Compound, Space group, System, Method, Remark, Result, measured
β-TaNO, P2₁/c, -, HSE06@PBE, -, theoretical widest gap near the Fermi level 3.259 eV; theoretical gap between filled and empty levels 3.259 eV, band gap 2.29 eV
Mg2ZnPd, Fm-3m, "(110) surface, 9.1 Å film", rev-vdW-DF2, doubtful: it includes the strain energy of another functional's geometry, surface energy 1.01 J/m², -
Hf₂CN, R3̄m, "(112̄0) facet, 6.4 Å film", DFT-PBE, -, work function 3.06 eV, -
Zr₂NbN₃, P3̄m1, "(101̄0) facet, 8.3 Å film", DFT-PBE, -, work function 3.16 eV, -
GaAl₂N₃, Pm, -, HSE06@PBE, -, theoretical widest gap near the Fermi level 4.324 eV; theoretical gap between filled and empty levels 4.324 eV, "GaAl2N3 (alloy, P63mc): band gap 4.87 eV (film, optical transmittance and reflectance)"
MgScPtSi, P6₃mc, "(101̄0) facet, 7.5 Å film", DFT (LDA), -, density of states within about 0.2 eV of the Fermi level 0.446 states/eV per atom, -
KSbO3, R-3, "(10-11) surface, 18.2 Å film", r2SCAN+D3(BJ), -, electron affinity 1.81 eV, -
Mo3ReS6Se2, Cm, "neutral Mo vacancy (site 2 of 3), 24-atom cell", DFT (LDA), -, density of states within about 0.4 eV of the Fermi level 0.406 states/eV per atom, -
InAlSb₂, I4̄2d, -, PBE+D3(BJ), -, theoretical band gap 0.57 eV, -
rutile TiO₂, P4₂/mnm, "point defect Cl_O, 1 in 16", DFT (LDA), doubtful, net spin moment of the cell 0.486 μB; largest spin moment on one atom 0.162 μB, -
chalcopyrite CuAlTe₂, -, "point defect Zn_Al, 1 in 8", DFT-PBE, -, lattice constant a 6.074 Å; lattice constant c 12.18 Å; mean distance from the doped site to its 4 nearest neighbours 2.666 Å; change in volume per atom -0.224 %, -
TiSi, Cmmm, "(100) surface, 10.9 Å film", DFT-PBEsol, -, mean distance to the nearest neighbour 2.610 Å; distance between the film's outermost nuclei 9.092 Å; shortest distance between two atoms 2.585 Å, -
Fe₂PtPd, I4/mmm, "(100) facet, 5.7 Å film", DFT-PBE, -, net magnetic moment 1.75 μB per atom, -
Ga2AlP2Sb, P3m1, "(11-20) surface, 4.1 Å film", DFT-PBE, -, electron affinity 3.67 eV, -
MgAuF₃, Pm3̄m, -, vdW-DF-cx, -, density of states within about 0.4 eV of the Fermi level 0.960 states/eV per atom, -
Cd₆Se₅Te, R3, "point defect Se_Cd (q = 0) (site 3 of 4), 24-atom cell", DFT-PBEsol, -, mean outward shift of the defect site's first shell of neighbours 0.041 Å; largest shift of a host atom 0.177 Å, -